Simulation summary

Crystal; Symmetry; System; Theory; Remark; Result; experiment
Ti2PtNiSi2; Pmn21, no. 31; neutral vacant Pt site, 24-atom host supercell; PBE; -; density of electronic states g(E) within roughly 0.4 eV on either side of the Fermi level 0.584 states/eV per atom; -
AlSc4N5; I4/m, no. 87; C incorporated on the N sublattice (next to 2 Al and 4 Sc), 1-in-15 replacement; PBE; -; calculated occupied-unoccupied gap 0.000 eV; -
BiVP2Br2; Pm, no. 6; -; PET-OMat-S (machine-learned potential); doubtful: it includes the strain energy of another functional's geometry; ΔEf -0.22 eV/atom; -
NaCl-type GaN (001) surface; -; 12.7 Å thick film; PBEsol; -; valence band maximum below the vacuum level 4.74 eV; "GaN (P63mc): ionisation energy 7.5 eV (p-type; sum of electron affinity and band gap)"
RhTaO4 (110) surface; I41md, no. 109; 9.5 Å thick film; BLYP; doubtful: it includes the strain energy of another functional's geometry; surface energy σ 1.10 J m-2; -
rock-salt NbC; Fm-3m; neutral C vacancy, 54-atom cell, Nb-rich; PET-OMat-S (machine-learned potential); -; formation enthalpy -1.32 eV; -
PdNiInSb; Pmn21; -; PBEsol; -; V/N 17.8 Å³/atom; -
HfGeO4; Cmmm, no. 65; -; PBEsol; -; V/N 10.9 Å³/atom; HfGeO4 (I41/a): volume 10.34 Å³/atom (diffraction)
GaAl; R-3m, no. 166; -; PBE; -; density of electronic states g(E) within roughly 0.4 eV on either side of the Fermi level 0.408 states/eV per atom; -
hcp Tc; P63/mmc, no. 194; -; MACE-MPA-0 (machine-learned potential); -; V/N 14.7 Å³/atom; volume 14.30 Å³/atom (diffraction)
Cu3Ge; P-6m2, no. 187; -; LDA; -; density of electronic states g(E) within roughly 0.4 eV on either side of the Fermi level 0.331 states/eV per atom; -
Ga2AlAs3; Imm2, no. 44; -; RPBE; -; "calculated largest energy gap near the Fermi level 0.747 eV; calculated occupied-unoccupied gap 0.747 eV"; -
Si3CGe2; P3m1; under +2.25% of biaxial strain in the (0001) plane (on the ordered crystal's own axes); GFN1-xTB (tight binding); -; density of electronic states g(E) within roughly 0.4 eV on either side of the Fermi level 0.121 states/eV per atom; -
ZrO2 (100) surface; Pca21, no. 29; 8.0 Å thick film; PBE; doubtful: the cells may differ in a second way, such as a distortion that only some of them made, so their differences needn't come from the stated change; electron affinity (EA) 3.43 eV; ZrO2 (phase not stated): electron affinity 2.4 eV
PbMgSe2; R-3m, no. 166; Sb incorporated on the Mg sublattice, 1-in-7 replacement; LDA (VWN); -; "calculated largest energy gap near the Fermi level 0.435 eV; calculated occupied-unoccupied gap 0.000 eV"; -
CdZnTe2; Cm, no. 8; -; r²SCAN; -; B0 45 GPa; -
La2GeBr2; R-3m; sheet, 3 layers; rev-vdW-DF2; -; valence band maximum below the vacuum level 4.88 eV; -
CdTe (110) surface; -; 11.7 Å thick film; PET-OMat-S+D3(BJ) (machine-learned potential); -; surface energy σ 0.36 J m-2; -
MnHgTe2; R3m, no. 160; -; PBEsol; not the ground state; ΔEf -0.01 eV/atom; -
InGa3C3; P-6m2; (11-20) surface, 8.6 Å film; PBEsol; -; WF 4.42 eV; -
PbSn3O4; P4mm, no. 99; sheet, 2-layer; PBE+D3(BJ); -; cleavage energy 0.57 J m-2; -
Co4HfZrSi4; C2/m; (010) surface, 7.4 Å film; PBEsol; -; surface energy σ 2.89 J m-2; -
Li2Mg3As2S; P4/mmm, no. 123; Si incorporated on the As sublattice, 1-in-8 replacement; AM05; doubtful: it includes the strain energy of another functional's geometry; substitutional energy 1.87 eV; -
Mg3Li2Au; P-3m1, no. 164; neutral vacant Mg site (14-fold site), 36-atom host supercell; PBEsol; -; "average outward breathing displacement of the defect's nearest neighbours -0.195 Å; largest displacement of a host atom 2.194 Å"; -